Simulation summary

Measurements on unstrained MnGe (B20 cubic, P213) find an ordered moment of 1.83 μB (for Mn, 10 K, neutron powder diffraction). With DFT-PBEsol, we obtain for MnGe (P213) (+1.5% (001) biaxial strain) a density of electronic states g(E) within roughly 0.2 eV on either side of the Fermi level of 0.568 states/eV per atom, a spin polarisation in the vicinity of the Fermi level of -5.00 %, a max. atomic spin moment ms of 2.068 Bohr magnetons, a strain energy of 4.777 meV atom⁻¹ and a mean in-plane stress (negative in compression) of 4.362 GPa.
Calculations on Mn2SeSO8 (Amm2) (+1% biaxial strain in the (001) plane) with PBE+U yield a calculated electronic band gap of 2.06 eV.
With PET-OMAD-S (machine-learned potential), we obtain for Ge3Si3N8 (P-6) a mean atomic volume of 11.4 Å^3/atom.
With WC, we obtain for ZrAl2Sn (Pmm2) (uniaxial strain ε = -1% along [100]) a calculated electronic band gap of 0.00 eV.